Calculated properties

In the lab, Cs2TaCl6 (I4/mmm) shows a = 7.289, c = 10.16 Å (tetragonal, 4 K, powder XRD refinement). Calculations on Cs2TaCl6 in I4/mmm with DFT-PBE yield a lattice parameter along the a axis of 7.509 Å, a c-axis lattice parameter of 10.62 Å, a crystal density of 3.657 g/cm^3, an avg. NN distance r_NN of 2.721 Å and a mean bond length at the Cs site for 12-fold coordination of 3.762 Å.

With DFT (r2SCAN), we obtain for a substitutional hafnium impurity at the niobium site in ordered Ta0.5Nb0.5P2 in Cm (1-in-6 replacement) a lattice parameter along the a axis of 8.887 Å, a unit-cell parameter b of 3.291 Å, a c-axis lattice parameter of 7.571 Å, an average distance from the dopant site to its 11 nearest neighbors of 2.802 Å and a relative variation of the volume per atom of 0.606 %.